[DFT (r2SCAN)] NbCuO3 [C2/m], +1.6% isotropic strain within the (001) plane: average volume per atom = 14.1 Å³ per atom [measured: unstrained NbCuO3 (C2/m): volume = 13.54 Å³/atom (diffraction)]
[vdW-DF-cx] V2PdN [P63/mmc] (remark: doubtful: it includes the strain energy of another functional's geometry): heat of formation = -0.95 eV/atom
[DFT-PBEsol] BiNbO4 (bismuth niobate) [Cmc2_1], +1.5% uniaxial deformation along [010]: lowest optical phonon frequency at Γ (imaginary shown as negative) = -76.08 1/cm, ε∞ (isotropic average) = 6.549, n_avg (long-wavelength limit, mean over directions) = 2.559
[PET-MAD-S 1.6 (machine-learned potential)] ZrTi3Ag4 [P4mm]: lowest optical phonon frequency at Γ (imaginary shown as negative) = 54.82 1/cm
[DFT-PBEsol] Sn2Sb2Te5 [Cm]: heat of formation = -0.16 eV/atom
[r2SCAN-L] RuOF [P3m1]: total magnetic moment per atom = 0.33 μB/atom
[DFT-PBEsol] TiTl2Br6 [C2/m]: average volume per atom = 29.5 Å³ per atom
[DFT (r2SCAN)] TiPbF6 [Fm-3m]: calculated E_gap = 4.21 eV
[MS1] GaCsAsH [P3m1]: calculated E_gap = 1.05 eV
[PET-OMat-S (machine-learned potential)] Bi2CdCaK2 [P-4m2] (remark: without LO-TO splitting): highest optical phonon frequency at Γ = 180 1/cm
[vdW-DF-cx] SnZrCa2N4 [P2/m]: lowest optical phonon frequency at Γ (imaginary shown as negative) = 92.94 1/cm
[DFT (LDA)] NaBaAs [P-6m2] (remark: without LO-TO splitting): highest optical phonon frequency at Γ = 243 1/cm
[vdW-DF-C09] HfRh2Ga [I4/mmm]: N(E) within ~0.2 eV of EF = 0.264 states/eV per atom, mean magnitude of the group velocity on the Fermi surface = 7.116 10⁵ m/s
[HISS] Zr3ScN4 [Pm-3m]: average volume per atom = 11.7 Å³ per atom
[DFT-PBEsol] ZnMg3Se4 [P-43m]: vL (polycrystal) = 4.457 km s⁻¹, S-wave velocity of the polycrystalline material = 2.136 km s⁻¹, ΘD (elastic) = 243.9 K
[TM] AgTiB [Cmcm], -2.4% isotropic strain within the (100) plane (remark: doubtful): E_strained − E_unstrained = 12.94 meV per atom